Computed values

| crystal | symmetry | system | theory | result | measured |
|---|---|---|---|---|---|
| KNbO3 | Amm2 | -1.6% biaxial strain in the (010) plane | DFT-r2SCAN | a-axis lattice constant 3.902 Å; unit-cell edge length b 5.772 Å; cell length c 5.650 Å; volumetric mass density 4.697 g/cm^3; average nearest-neighbor distance 2.054 Å; shortest O nearest-neighbour distance 1.875 Å | KNbO3 (perovskite, Amm2): a = 4.007 Å (on the paper's own axes); unstrained KNbO3 (orthorhombic, Amm2): density 4.621 g/cm³ (single crystal) |
| W3Ti2CN4 | P3m1 | - | DFT-r2SCAN | a-axis lattice constant 2.880 Å; cell length c 13.95 Å; volumetric mass density 11.86 g/cm^3; average nearest-neighbor distance 2.143 Å | - |
| PtLaSb | P3m1 | - | DFT-r2SCAN | a-axis lattice constant 4.566 Å; cell length c 4.259 Å; volumetric mass density 9.843 g/cm^3; average nearest-neighbor distance 2.855 Å | - |
| CuAuK2Se2 | C2/m | - | DFT-r2SCAN | a-axis lattice constant 14.94 Å; unit-cell edge length b 4.840 Å; cell length c 5.187 Å; volumetric mass density 4.400 g/cm^3; average nearest-neighbor distance 2.653 Å; conventional unit-cell parameter β 91.11 deg | - |
| SNF | P-421c | under 2 GPa | r²SCAN+D3(BJ) | a-axis lattice constant 8.867 Å; cell length c 4.007 Å; volumetric mass density 2.744 g/cm^3; average nearest-neighbor distance 1.575 Å; shortest S nearest-neighbour distance 1.545 Å; longest center-to-vertex distance in the S coordination polyhedron 1.650 Å | SNF (P-421c) at ambient pressure: density 2.326 g/cm³; SNF (P-421c) at ambient pressure: a = 9.193, c = 4.299 Å (structure refinement) |
| hcp gold | - | - | DFT-r2SCAN | a-axis lattice constant 2.886 Å; volumetric mass density 18.62 g/cm^3; average nearest-neighbor distance 2.886 Å; shortest Au nearest-neighbour distance 2.886 Å; longest center-to-vertex distance in the Au coordination polyhedron 2.951 Å | a = 2.9, c = 4.88 Å (diffraction); Au (Fm-3m): density 19.3 g/cm³ (pure) |
| CoMo | P4/mmm | (001) in-plane biaxial strain of +1% | DFT-r2SCAN | a-axis lattice constant 2.651 Å; cell length c 3.646 Å; volumetric mass density 10.03 g/cm^3; average nearest-neighbor distance 2.615 Å; shortest Mo nearest-neighbour distance 2.615 Å; longest center-to-vertex distance in the Mo coordination polyhedron 2.651 Å | - |
| NiAs-type niobium monosulfide | - | ε_[1-100] = +2%, uniaxial | DFT-r2SCAN | a-axis lattice constant 3.341 Å; cell length c 6.601 Å; volumetric mass density 6.599 g/cm^3; average nearest-neighbor distance 2.526 Å; shortest S nearest-neighbour distance 2.526 Å; longest center-to-vertex distance in the S coordination polyhedron 2.532 Å | unstrained NbS (NiAs type, P63/mmc): a = 3.32, c = 6.46 Å (with excess S, X-ray powder diffraction) |
| Co9TiTa2 | P-3m1 | (0001) in-plane biaxial strain of +3% | DFT-r2SCAN | a-axis lattice constant 5.217 Å; cell length c 6.104 Å; volumetric mass density 10.85 g/cm^3; average nearest-neighbor distance 2.520 Å; shortest Co nearest-neighbour distance 2.514 Å; longest center-to-vertex distance in the Co coordination polyhedron 2.628 Å | - |
| Ta5Ru | Cmmm | +3% uniaxial strain along [100] | DFT-r2SCAN | a-axis lattice constant 4.788 Å; unit-cell edge length b 13.57 Å; cell length c 3.198 Å; volumetric mass density 16.07 g/cm^3; average nearest-neighbor distance 2.742 Å; shortest Ru nearest-neighbour distance 2.709 Å | - |
| Ga2TiMg | P4/mmm | ε_[001] = +0.8%, uniaxial | DFT-r2SCAN | a-axis lattice constant 4.069 Å; cell length c 3.925 Å; volumetric mass density 5.408 g/cm^3; average nearest-neighbor distance 2.827 Å; shortest Ti nearest-neighbour distance 2.827 Å; longest center-to-vertex distance in the Ti coordination polyhedron 2.877 Å | - |
| ordered In0.5Al0.5Sb | P-4m2 | (001) in-plane biaxial strain of +1% | DFT-r2SCAN | a-axis lattice constant 4.544 Å; cell length c 6.303 Å; volumetric mass density 4.917 g/cm^3; average nearest-neighbor distance 2.736 Å; shortest Al nearest-neighbour distance 2.706 Å; longest center-to-vertex distance in the Al coordination polyhedron 2.706 Å | - |
| ordered Ge0.25Si0.75 | R3m | (0001) in-plane biaxial strain of -0.8% | DFT-r2SCAN | a-axis lattice constant 3.852 Å; cell length c 19.07 Å; volumetric mass density 3.189 g/cm^3; average nearest-neighbor distance 2.357 Å; shortest Si nearest-neighbour distance 2.350 Å; longest center-to-vertex distance in the Si coordination polyhedron 2.402 Å | - |
| Fe2Pb2OS2F2 | I4/mmm | (001) in-plane biaxial strain of -3% | DFT-r2SCAN | a-axis lattice constant 3.873 Å; cell length c 19.26 Å; volumetric mass density 7.407 g/cm^3; average nearest-neighbor distance 2.335 Å; shortest O nearest-neighbour distance 1.936 Å; longest center-to-vertex distance in the O coordination polyhedron 1.936 Å | - |
| GeSi2 | P-3m1 | at 1.5 GPa | DFT-r2SCAN | a-axis lattice constant 3.875 Å; cell length c 9.481 Å; volumetric mass density 3.470 g/cm^3; average nearest-neighbor distance 2.357 Å; shortest Ge nearest-neighbour distance 2.378 Å; longest center-to-vertex distance in the Ge coordination polyhedron 2.392 Å | - |
| Rh2CaB2 | Fddd | - | DFT-r2SCAN | a-axis lattice constant 5.926 Å; unit-cell edge length b 9.225 Å; cell length c 10.51 Å; volumetric mass density 6.186 g/cm^3; average nearest-neighbor distance 2.244 Å | a = 5.832, b = 9.24, c = 10.606 Å (diffraction, on the paper's own axes) |
| barium zirconate | I4/mcm | - | DFT-r2SCAN | a-axis lattice constant 5.945 Å; cell length c 8.412 Å; volumetric mass density 6.178 g/cm^3; average nearest-neighbor distance 2.268 Å; average distance from Ba to its 12 nearest neighbors 2.973 Å | BaZrO3 (cubic, Pm-3m): density 6.26 g/cm³ (theoretical (X-ray) density) |
| Se2S | C2 | - | HSE06+D3 | a-axis lattice constant 7.816 Å; unit-cell edge length b 4.759 Å; cell length c 4.712 Å; volumetric mass density 3.600 g/cm^3; average nearest-neighbor distance 2.201 Å; conventional unit-cell parameter β 90.31 deg | - |
| zinc pyroarsenate | C2/m | under 15 GPa | DFT-HSE06 | a-axis lattice constant 6.352 Å; unit-cell edge length b 8.135 Å; cell length c 4.681 Å; volumetric mass density 5.502 g/cm^3; average nearest-neighbor distance 1.714 Å; mean distance d_avg of the 6 nearest atoms from the Zn site 2.052 Å | - |
| Mg4Zn4S7Se | P3m1 | - | DFT-r2SCAN | a-axis lattice constant 3.926 Å; cell length c 25.78 Å; volumetric mass density 3.196 g/cm^3; average nearest-neighbor distance 2.377 Å | - |
| Zr4BN3 | Pm-3m | - | DFT-r2SCAN | a-axis lattice constant 4.656 Å; volumetric mass density 6.872 g/cm^3; average nearest-neighbor distance 2.328 Å | - |
| LaTaSbO | P4/nmm | - | DFT-PBEsol | a-axis lattice constant 4.083 Å; cell length c 9.959 Å; volumetric mass density 9.154 g/cm^3; average nearest-neighbor distance 2.599 Å | - |
| BAl4SbAs4 | Imm2 | under 6 GPa | DFT-r2SCAN | a-axis lattice constant 3.854 Å; unit-cell edge length b 19.31 Å; cell length c 5.528 Å; volumetric mass density 4.362 g/cm^3; average nearest-neighbor distance 2.288 Å; mean distance d_avg of the 4 nearest atoms from the B site 2.186 Å | - |
| AgAuPtY | I-4m2 | ε_[001] = +1%, uniaxial | DFT-r2SCAN | a-axis lattice constant 4.201 Å; cell length c 8.501 Å; volumetric mass density 13.03 g/cm^3; average nearest-neighbor distance 2.971 Å; shortest Ag nearest-neighbour distance 2.971 Å; longest center-to-vertex distance in the Ag coordination polyhedron 2.988 Å | - |
| AlPdPt2 | Fmmm | - | DFT-r2SCAN | a-axis lattice constant 7.652 Å; unit-cell edge length b 7.707 Å; cell length c 7.956 Å; volumetric mass density 14.82 g/cm^3; average nearest-neighbor distance 2.574 Å | - |
| barium indate | Ima2 | ε_[100] = -1.2%, uniaxial | DFT-r2SCAN | a-axis lattice constant 16.51 Å; unit-cell edge length b 6.169 Å; cell length c 6.005 Å; volumetric mass density 6.346 g/cm^3; average nearest-neighbor distance 2.215 Å; shortest In nearest-neighbour distance 2.036 Å | Ba2In2O5 (Ima2): a = 16.754, b = 6.105, c = 5.973 Å (diffraction, on the paper's own axes) |
| In4TaHf | P4/mmm | (001) in-plane biaxial strain of -1% | DFT-r2SCAN | a-axis lattice constant 4.236 Å; cell length c 7.345 Å; volumetric mass density 10.31 g/cm^3; average nearest-neighbor distance 2.911 Å; shortest Ta nearest-neighbour distance 2.996 Å; longest center-to-vertex distance in the Ta coordination polyhedron 3.082 Å | - |
| Cs2SrF4 | I4/mmm | - | DFT-r2SCAN | a-axis lattice constant 4.734 Å; cell length c 14.94 Å; volumetric mass density 4.258 g/cm^3; average nearest-neighbor distance 2.517 Å; shortest Cs nearest-neighbour distance 2.860 Å; longest center-to-vertex distance in the Cs coordination polyhedron 2.860 Å | - |
| Ga3InPAs3 | R3m | ε_[1-100] = +2%, uniaxial | DFT-r2SCAN | a-axis lattice constant 4.099 Å; cell length c 39.70 Å; volumetric mass density 5.065 g/cm^3; average nearest-neighbor distance 2.462 Å; shortest As nearest-neighbour distance 2.440 Å; longest center-to-vertex distance in the As coordination polyhedron 2.570 Å | - |
| InAgCa2 | P4/mmm | - | DFT-r2SCAN | a-axis lattice constant 3.632 Å; cell length c 8.097 Å; volumetric mass density 4.707 g/cm^3; average nearest-neighbor distance 3.236 Å | - |
| Al3RuFe2 | P4/mmm | - | DFT-PBEsol | a-axis lattice constant 2.904 Å; cell length c 8.626 Å; volumetric mass density 6.703 g/cm^3; average nearest-neighbor distance 2.493 Å | - |
| BiScO4 | P2/c | - | DFT-r2SCAN | a-axis lattice constant 4.904 Å; unit-cell edge length b 5.804 Å; cell length c 5.323 Å; volumetric mass density 6.972 g/cm^3; average nearest-neighbor distance 2.078 Å; conventional unit-cell parameter β 91.30 deg | - |